We ran HSE on tetragonal MgInBr2Cl in P4/mmm (+1% strain applied along the [110] axis) and found that its softest optical mode frequency at q = 0 (negative if unstable) is -29.22 1/cm.
We ran GGA-PBEsol on trigonal YHf2N3 in P-3m1 (-1% strain applied along the [0001] axis) and found that its volume is 12.1 Å3/atom.
When tetragonal Ga2GeTe in I-42d is calculated with optPBE-vdW, the volume is 28.1 Å3/atom.
We ran r²SCAN on orthorhombic BeMg2ZnSeTe3 in Amm2 and found that its formation enthalpy is -0.83 eV atom⁻¹.
We ran GGA-PBEsol on trigonal MgZn2F6 in P-31m (8 GPa) and found that its volume is 10.4 Å3/atom.
We ran GGA-PBEsol on orthorhombic MoCo2 in Cmcm and found that its softest optical mode frequency at q = 0 (negative if unstable) is 126.7 1/cm.
We ran AM05 on tetragonal MnCuFe2Pt2Ni6 in I4mm (remark: doubtful: it includes the strain energy of another functional's geometry) and found that its formation enthalpy is -0.03 eV atom⁻¹.
When GeH3Cl in Cmc21 (at 4 GPa) is calculated with r²SCAN+D3(BJ), the theoretical band gap E_g is 5.03 eV.
We ran r²SCAN on TiAg5 in P4/mmm (remark: doubtful: a missing or small moment may come from starting with too little spin, or none; without LO-TO splitting) and found that its maximum zone-center phonon frequency (no LO-TO splitting) is 214 1/cm.
We ran GGA-PBEsol on Rb2LiMoF6 in Fm-3m and found that its highest spin moment of any atom is 1.891 Bohr magnetons.
We ran PET-MAD-S 1.6 (machine-learned potential) on monoclinic LaLu3N2Se2F2 in Cm ((010) biaxial strain, ε = +1%) and found that its E_strained − E_unstrained is 1.662 meV atom⁻¹ and its ⟨σ_∥⟩ (tension positive) is 1.383 GPa.
We ran GW (G0W0 from PBEsol) on β-cristobalite SiO2 in I-42d (+3% [110]/[001] shear strain) and found that its theoretical lowest direct bandgap is 8.804 eV. Experiment gives unstrained SiO2 (P42/mnm) an optical gap of 8.75 eV (single crystal, 290 K, optical absorption threshold).
When tetragonal CoCu2In in P4/mmm (keeping the PdCu2In lattice) is calculated with SCAN, the net magnetization is 0.46 Bohr magnetons per atom.
When BaPdZnAl in R3m is calculated with GGA-PBEsol, the softest optical mode frequency at q = 0 (negative if unstable) is 59.19 1/cm, the ab-plane electron-phonon resistivity at 300 K is 32.48 μΩ cm, the phonon-limited resistivity along the c axis at 300 K is 153.2 μΩ cm, the electron-phonon coupling strength λ is 0.951 and the 300 K electron mean free path is 3.014 nm.
We ran LDA+SOC on tetragonal LiIn2AsTe2 in I-4m2 and found that its Debye temperature from elastic wave velocities is 178.1 K.
When orthorhombic ordered TiSi0.5Ge1.5 in Amm2 is calculated with DFT-LDA (remark: doubtful: it includes the strain energy of another functional's geometry), the formation enthalpy is -0.35 eV atom⁻¹.